Calculated properties

At the CHGNet 0.3.0 (machine-learned potential) level, Nb5MoN6 (space group P-6m2) (-1% (0001) biaxial strain) shows an atomic volume of 10.6 A^3/atom. According to PBEsol, RuCoNi2Si8 (space group P4mm) (-3% (100) biaxial strain) has an atomic volume of 12.8 A^3/atom. According to PBEsol, Al4Te3 (space group R-3m) has an atomic volume of 23.8 A^3/atom. At the PBE level, Ga3PAs2 (space group Imm2) shows an atomic volume of 22.7 A^3/atom. At the AM05 level, ordered AlP0.5As0.5 (space group Cm) shows an atomic volume of 22.0 A^3/atom. At the LDA level, Li3SrAlTe4 (space group P-43m) shows an atomic volume of 29.7 A^3/atom. At the PBEsol level, ordered ZnSe0.25Te0.75 (space group P3m1) shows an atomic volume of 26.6 A^3/atom. According to PBE+D3(BJ), MoO3 (space group Ama2) has an atomic volume of 15.5 A^3/atom. When MoO3 (Pnma) is measured, the volume is 12.69 Å³/atom (diffraction). At the PBEsol level, Hf2ZrTiO8 (space group Pmm2) shows an atomic volume of 10.6 A^3/atom. At the MACE-MPA-0 (machine-learned potential) level, CrTiSiN (space group R3m) (+1% (0001) biaxial strain) shows an atomic volume of 11.6 A^3/atom. According to r2SCAN, TiAs (space group Fm-3m) (-1.5% (001) biaxial strain) has an atomic volume of 16.9 A^3/atom. At the PBEsol level, AgZrS2 (space group R3m) shows an atomic volume of 18.7 A^3/atom. According to SevenNet-l3i5 (machine-learned potential), β-LaSc3B4O12 (space group R32) has an atomic volume of 11.4 A^3/atom. As measured, LaSc3B4O12 (Cc) has a volume of 11.10 Å³/atom (diffraction). At the PBEsol level, Pd3PtSe4S4 (space group P-1) (+3% (001) biaxial strain) shows an atomic volume of 19.6 A^3/atom. According to PBE, ordered GaSb0.5As0.5 (space group R3m) has an atomic volume of 27.3 A^3/atom. At the PBEsol level, TaVSe5 (space group I4mm) (at 1 GPa) shows an atomic volume of 35.4 A^3/atom. At the LDA level, Sn3Al (space group P4/mmm) (remark: doubtful: it relaxed to a cell whose proportions differ from the given one's by over 8%) shows an atomic volume of 23.5 A^3/atom. At the PBEsol level, MnAu (space group Pm-3m) (remark: not the ground state) shows an atomic volume of 15.7 A^3/atom. At the SevenNet-l3i5 (machine-learned potential) level, PtAgCuAl (space group Pmmm) (uniaxially strained by +1.6% along [010]) shows an atomic volume of 14.8 A^3/atom. According to PBE, Mg2CrMoO8 (space group I-4m2) (remark: doubtful) has an atomic volume of 12.2 A^3/atom. At the PBE level, Fe (space group I4/mmm) (-1% (001) biaxial strain) shows an atomic volume of 10.8 A^3/atom. Experiment gives unstrained Fe (Im-3m) a volume of 11.77 Å³/atom (300 K, diffraction). At the PBEsol level, hcp Rh (space group P63/mmc) shows an atomic volume of 13.5 A^3/atom. In the lab, Rh (Fm-3m) shows a volume of 13.75 Å³/atom (diffraction). According to revPBE, BeZnSe2 (space group P3m1) has an atomic volume of 21.4 A^3/atom. According to r2SCAN, NaAgSe (space group P4/nmm) (-1.5% biaxial strain in the (001) plane) has an atomic volume of 21.2 A^3/atom.